Calculated properties

formula	space group	case	functional	volume per atom [Å^3/atom]	experimental value
monoclinic Pd2CuF6	P21/c	-	r²SCAN+rVV10	13	-
monoclinic TaRuBiO7	P21	-	r²SCAN+rVV10	13	-
Mn2Ni2SiAs	R3m	-	r²SCAN	14	-
triclinic WAg4Te4	P-1	-	r²SCAN+rVV10	25	-
cubic PbCsAsSe3	P213	-	r²SCAN+rVV10	37	-
orthorhombic TiYN2	Pnma	-	r²SCAN	12	-
cubic IrRh4Zr	F-43m	-	r²SCAN	15	-
Y2Mg4C3Se	R-3m	-	r²SCAN	18	-
rhombohedral MoZnN2	R3m	-	r²SCAN	10	-
orthorhombic CuGeNbO5	Pca21	nonmagnetic calculation	r²SCAN	11	-
orthorhombic CdTiRbAs2	Cccm	-	r²SCAN	28	-
VRhGa2	P-3m1	-	r²SCAN	15	-
Al3O5	P-1	-	r²SCAN	10	-
orthorhombic Zn3Ti2Si	Cmcm	-	r²SCAN	15	-
tetragonal Zn4V2Lu	I4/mmm	-	r²SCAN	15	-
ZnRh2SiS6	C2/m	-	r²SCAN+rVV10	18	-
tetragonal Co5AgO8	I-4m2	-	r²SCAN+U	10	-
cubic Mn3Nb5	Im-3m	-	r²SCAN	15	-
cubic W5O12	P213	-	HSE06	19	-
monoclinic Al2B	P2/m	-	r²SCAN	13	-
monoclinic Sn2ZrO6	P21/c	-	r²SCAN+rVV10	12	-
rhombohedral V10Si3O16	R-3m	-	r²SCAN+U	10	-
rhombohedral Ba3B2O6	R-3m	nonmagnetic calculation	r²SCAN	16	-
FePO4	C2	-	r²SCAN+U	16	FePO4 (P3121): volume 13.73 Å³/atom (diffraction)